DFT results

* In1 La1 Zn3 (I4mm): r2SCAN elastic constant C33 96.91 GPa, elastic constant C44 31.14 GPa, Poisson's ratio (Hill average) 0.300, longitudinal speed of sound in a polycrystal 4.029 km/s, transverse speed of sound in a polycrystal 2.153 km/s, elastic Debye temperature 258.7 K
* O4 V2 Zr1 (Imma), on the lattice of TiV2O4: HSE06 calculated band gap 2.12 eV
* Cs1 Na2 Rb1 S2 (P4mm): SG4 bulk modulus 22 GPa
* GeSiCSn (Cc), at 10 GPa: LDA (remark: without LO-TO splitting) highest zone-center phonon frequency 833 cm⁻¹
* Ag2 Pb1 S3 Se1 Si1 (P1): HISS volume 23.6 Å³ per atom
* Au1 Ca1 P1 (P6<sub>3</sub>/mmc): LDA volume 19.8 Å³ per atom [measured: volume 20.47 Å³/atom (diffraction)]
* CH<sub>2</sub>As<sub>4</sub> (Pm): HSE06+D3(BJ) volume 16.2 Å³ per atom
* Bi1 O4 Se2 Y3 (Amm2): HSE06 calculated band gap 2.53 eV
* calcite CaCO3 (R-3c): HSE06 lattice constant a 5.017 Å, lattice constant c 17.13 Å, density 2.671 g/cm³, mean distance to the nearest neighbour 1.503 Å, mean distance from Ca to its 6 nearest neighbours 2.373 Å [measured: a = 4.995, c = 17.081 Å (calcite, powder, precipitated at 25 C, no additive, XRD), density 2.7 g/cm³ (calcite)]
* CaYZn (I4mm): rMS-RPBEl volume 29.4 Å³ per atom
* Bi1 Ca1 H1 Mg1 (P4/nmm): r2SCAN hole mass (harmonic mean over directions) 0.244 m_e
* Ba2 O5 Sc2 (P4/mmm), at 9 GPa: r2SCAN (remark: without LO-TO splitting) highest zone-center phonon frequency 799 cm⁻¹